{"compound": "Ga₂PdMn(110) surface", "space_group": "No. 123", "system": "thickness t = 7.9 Å", "method": "DFT (r2SCAN)", "computed E_gap [eV]": 0.00}
{"compound": "Tc₂P₃", "system": "slab model of the (100) surface, ca. 10 Å thick, outermost phosphorus exchanged for arsenic", "method": "hybrid DFT (HSE06)", "computed E_gap [eV]": 0.00}
{"compound": "NbP2", "space_group": "C2/m", "system": "(010) surface, 6.5 Å film", "method": "hybrid DFT (HSE06)", "computed E_gap [eV]": 0.00}
{"compound": "ZnCu₂GeSe₄", "space_group": "No. 5", "method": "hybrid DFT (HSE06)", "computed E_gap [eV]": 1.05, "measured": "ZnCu2GeSe4 (phase not stated): band gap = 1.6 eV (direct)"}
{"compound": "Al₂NiTi(110) surface", "space_group": "No. 123", "system": "thickness t = 10.0 Å", "method": "DFT (PBEsol)", "computed E_gap [eV]": 0.00}
{"compound": "Bi₄Y₃La₅As₂Te₂", "space_group": "No. 8", "method": "HSEsol", "computed E_gap [eV]": 0.00}
{"compound": "TlAgO₂(112̄0) surface", "space_group": "No. 166", "system": "thickness t = 8.6 Å", "method": "DFT (r2SCAN)", "computed E_gap [eV]": 0.18}
{"compound": "InCuPtMg(110) surface", "space_group": "No. 216", "system": "thickness t = 11.2 Å", "method": "DFT-LDA", "computed E_gap [eV]": 0.00}
{"compound": "Hf3Ru4In", "space_group": "C2/m", "method": "hybrid DFT (HSE06)", "computed E_gap [eV]": 0.00}
{"compound": "InRhRuTi(110) surface", "space_group": "No. 216", "system": "thickness t = 6.6 Å", "method": "hybrid DFT (HSE06)", "computed E_gap [eV]": 0.00}
{"compound": "Mg5HfAu6", "space_group": "C2/m", "system": "(100) surface, 13.9 Å film", "method": "hybrid DFT (HSE06)", "computed E_gap [eV]": 0.00}
{"compound": "Ir2CoZn", "space_group": "P4mm", "system": "(110) surface, 3.8 Å film", "method": "hybrid DFT (HSE06)", "computed E_gap [eV]": 0.00}
{"compound": "NbWSnS6", "space_group": "Cm", "system": "sheet, 1 layer", "method": "HSE06+D3(BJ)", "computed E_gap [eV]": 0.00}
{"compound": "WPd2", "space_group": "Immm", "system": "(100) surface, 4.1 Å film", "method": "hybrid DFT (HSE06)", "computed E_gap [eV]": 0.00}
{"compound": "AlRh₂Nb", "system": "slab model of the (110) surface, ca. 8 Å thick, outermost aluminum exchanged for cadmium", "method": "HISS", "computed E_gap [eV]": 0.00}
{"compound": "Cu₈Ti", "space_group": "No. 139", "method": "HSEsol", "computed E_gap [eV]": 0.00}
{"compound": "Cu₃Zr₄", "space_group": "No. 139", "method": "DFT (r2SCAN)", "computed E_gap [eV]": 0.00}
{"compound": "Ni2Zr2Ge3", "space_group": "Cmcm", "method": "hybrid DFT (HSE06)", "computed E_gap [eV]": 0.00}
{"compound": "InAgPtSc", "system": "slab model of the (110) surface, thickness ≈ 12 Å", "method": "DFT (PBEsol)", "computed E_gap [eV]": 0.00}
{"compound": "Pt₂MgSi₂(010) surface", "space_group": "No. 12", "system": "thickness t = 3.4 Å", "method": "r2SCAN+SOC", "computed E_gap [eV]": 0.00}
{"compound": "ZnRh₅Fe₄", "space_group": "No. 123", "method": "HISS", "computed E_gap [eV]": 0.00}
{"compound": "Ga₄Ru₂CoFe", "space_group": "No. 107", "method": "DFT (PBEsol)", "computed E_gap [eV]": 0.00}
{"compound": "InScN₂(112̄0) surface", "space_group": "No. 156", "system": "thickness t = 8.9 Å", "method": "N12", "computed E_gap [eV]": 1.07}
{"compound": "GdKS₂(112̄0) surface", "space_group": "No. 166", "system": "thickness t = 8.1 Å", "method": "DFT (r2SCAN)", "computed E_gap [eV]": 2.60, "measured": "GdKS2 (R-3m): band gap = 3.76 eV (doped, band edge in photoluminescence excitation)"}
{"compound": "Co₃Mn(0001) surface", "space_group": "No. 166", "system": "thickness t = 3.9 Å", "method": "DFT (PBEsol)", "computed E_gap [eV]": 0.00}
{"compound": "Bi₂GaAlO₈", "space_group": "No. 71", "method": "SCAN0", "computed E_gap [eV]": 2.07}
{"compound": "RuTi₂Si₂", "system": "slab model of the (100) surface, slab thickness of about 9 Å, indexed in the ordered cell, Ti atoms nearest the surface replaced with Ta", "method": "HISS", "computed E_gap [eV]": 0.00}
{"compound": "Pb₁₆Ca₇Ba", "space_group": "No. 6", "method": "HISS", "computed E_gap [eV]": 0.00}
{"compound": "AgSrO₂", "space_group": "No. 123", "method": "r2SCAN+rVV10", "computed E_gap [eV]": 0.00}
{"compound": "Ir₂TaTi(110) surface", "space_group": "No. 123", "system": "thickness t = 8.2 Å", "method": "HISS", "computed E_gap [eV]": 0.00}
{"compound": "CoLiNa₂H₆(112̄0) surface", "space_group": "No. 164", "system": "thickness t = 7.5 Å", "method": "DFT-LDA", "computed E_gap [eV]": 1.13}
{"compound": "Sn₆Pd₄La(001) surface", "space_group": "No. 121", "system": "thickness t = 15.0 Å", "method": "HISS", "computed E_gap [eV]": 0.00}